Sr4Bi2ScAlO12 (space group P-1) by r2SCAN+rVV10 => mean atomic volume 13.1 Å³ per atom
Y2Mg2B2N5Cl (space group R-3m) by r2SCAN meta-GGA => bulk modulus 105 GPa
tetragonal dimolybdenum nitride(001) surface by the study of adsorption in HSE06 (starting from r2SCAN's structures) => ΔE_H* (HSE06) -0.35 eV
Ti5Re2O14(21-1) surface (space group P21/c) by r2SCAN meta-GGA => r²SCAN adsorption energy E_ads of molecularly adsorbed CH4 -0.43 eV
LaNi4Rh(221) surface (space group Cmmm) by r2SCAN meta-GGA => surface energy 1.83 J/m^2
Hf2SnV5S12 (space group P-1) by r2SCAN meta-GGA (remark: the magnetic order is undecided) => net magnetization 0.00 μB/atom
ZrNbTe4 (space group P2/m) by r2SCAN+D4 => calculated band gap 0.00 eV
HfZr3SnB2N2 (space group P63mc) by DFT (PBEsol) => mean atomic volume 13.3 Å³ per atom
Cr3Os2Ag2 (space group I4/mmm) by r2SCAN meta-GGA => maximum on-site magnetic moment 2.98 Bohr magnetons, magnetisation μ0M 0.85 T, magnitude of the spin polarization at the Fermi level 27 %, energy advantage of parallel spin alignment over the best alternative arrangement 6 meV per magnetic atom
Mg2B2O5 (magnesium pyroborate) (space group P-1) by HSE06 hybrid DFT => calculated band gap 7.14 eV
Ba2La5MgGa12 (space group R-3m) by r2SCAN+rVV10 => ρ_calc 5.72 g/cm3, energy relative to competing phases 39 meV/atom, E_coh 3.87 eV per atom, Fermi-level density of states 0.56 per eV per atom
LiAgCdSiS4 (space group I-4) by r2SCAN+rVV10 => enthalpy of formation -0.83 eV per atom
Tb3Au3GeSb3(13-41) surface (space group R3c) by r2SCAN meta-GGA => surface energy 0.89 J/m^2
β-GaSe (space group P63/mmc) by HSE06+D3 => calculated minimum vertical gap between the valence and conduction bands 1.82 eV, calculated fundamental gap including spin–orbit effects 1.73 eV, ρ_calc 5.21 g/cm3, energy relative to competing phases -84 meV/atom; vs measured: smallest direct gap = 1.97 eV (powder, diffuse reflectance), band gap = 2.0 eV, density = 5.03 g/cm³ (hexagonal)
Cu5Si (pentacopper silicide) (space group C2/m) by r2SCAN meta-GGA => ρ_calc 8.28 g/cm3, energy relative to competing phases 34 meV/atom, E_coh 4.06 eV per atom, Fermi-level density of states 0.25 per eV per atom; vs measured: Cu5Si (cubic, P4332): density = 7.9 g/cm³
CuGa2O3(OH) (space group Pmn21) by r2SCAN+D4 => mean atomic volume 9.7 Å³ per atom
Li2BaRuSi (space group P4/nmm) by r2SCAN meta-GGA => mean atomic volume 24.9 Å³ per atom
In2SiO5 (space group C2/c) by QSGW with the vertex => fundamental gap from vertex-corrected quasiparticle self-consistent GW 5.24 eV, minimum direct band gap from QSGW with vertex corrections 5.29 eV
SrCa(CO3)2 (space group R-3) by r2SCAN meta-GGA => net magnetization 0.00 μB/atom
Pd5Hg2In4 (space group I4/mmm) by r2SCAN meta-GGA => mean atomic volume 18.0 Å³ per atom
ZrZn2Al(212) surface (space group P4/mmm) by DFT (PBEsol) => surface energy 1.95 J/m^2
Mg3ZnN2F2 (space group Imm2) by HSE06 hybrid DFT => calculated minimum vertical gap between the valence and conduction bands 2.98 eV
BeAl2SiO6 (space group Cmcm) by TASK => calculated band gap 8.28 eV
WRu2Os (space group Cmcm) by r2SCAN meta-GGA => enthalpy of formation -0.05 eV per atom
CrB-type yttrium monosilicide by r2SCAN+rVV10 => net magnetization 0.00 μB/atom
tetragonal tungsten bronze Ba3Nb5O15 by r2SCAN meta-GGA => enthalpy of formation -3.12 eV per atom
Ti3WAl2Si6 (space group Cm) by r2SCAN meta-GGA => mean atomic volume 14.3 Å³ per atom
HfW7 (space group Im-3m) by DFT (PBEsol) => modulus of rigidity 133 GPa, elastic modulus (E) 345 GPa
CsLiCdGeP4 (space group I-4) by r2SCAN+rVV10 => ρ_calc 3.61 g/cm3, energy relative to competing phases 60 meV/atom, E_coh 3.13 eV per atom
TiFe2Co2Ni (space group P4/nmm) by r2SCAN meta-GGA => mean atomic volume 12.1 Å³ per atom
Na2BaBi3ReO13 (space group P-3) by vdW-DF-cx => enthalpy of formation -1.50 eV per atom
HfN2 (space group I4/mcm), (111) surface by r2SCAN meta-GGA => surface energy 1.74 J/m^2